First-principles data

Formula, Symmetry, Case, experiment, Functional, Volume [Å³/atom]
LaYCuO4, Aem2, -1.2% biaxial strain in the (010) plane, -, PBE, 13.1
CrTiZrN3, "Imm2, no. 44", -1% (001) biaxial strain, -, SevenNet-0 (machine-learned potential), 10.3
zinc tin nitride, "P3m1, no. 156", -, -, PBE+D3, 14.1
TaWCB, "P-6m2, no. 187", -, -, PBE, 13.2
GeGa2Te4, "I-4m2, no. 119", -, -, LDA, 26.3
AgCu2Al, "P3m1, no. 156", -, -, PBEsol, 13.5
beryllium, "P6_3/mmc, no. 194", -, volume = 8.11 Å³/atom (diffraction), PET-OMat-S (machine-learned potential), 7.8
K2Na2OI2, I4/mmm, at 2 GPa, -, SevenNet-l3i5+D3(BJ) (machine-learned potential), 27.6
ordered YIn0.5Ga0.5O3, "P-6m2, no. 187", +2% uniaxial strain parallel to [1-100], -, r²SCAN, 13.4
Hf2ZrO6, "Immm, no. 71", -, -, PBE, 11.0
InAuO, "P-42m, no. 111", under 2 GPa pressure, -, PBEsol, 19.1
cubic zirconium monoxide, -, -, volume = 12.33 Å³/atom (diffraction), MACE-MPA-0 (machine-learned potential), 12.6